First-principles data

| Crystal | Space group | experiment | Functional | Remark | Spin magnetic moment μS on the iridium atom [Bohr magnetons] |
|---|---|---|---|---|---|
| alpha-IrLi2O3 | C2/m | ordered moment 0.4 μB (for Ir, 5.9 K, neutron powder diffraction) | LAK | - | 0.53 |
| rutile-type IrO2 | - | - | LAK | - | 0.26 |
| B2 IrLu | - | - | BEEF-vdW | - | 0.00 |
| BaIrO3 | Pm-3m | - | r2SCANh | - | 0.46 |
| CsCl-type IrY | - | - | vdW-DF3-opt2 | - | 0.00 |
| honeycomb IrNa2O3 | - | ordered moment 0.22 μB (single crystal, for Ir, single-crystal neutron diffraction) | BEEF-vdW | - | 0.47 |
| HoIr | Pm-3m | - | r2SCAN0 | 4f moments left out | 0.47 |
| CaIrO3 | Cmcm | - | DFT (LDA) | - | 0.00 |
| ZrIr | Pm-3m | - | r2SCAN0 | - | 0.86 |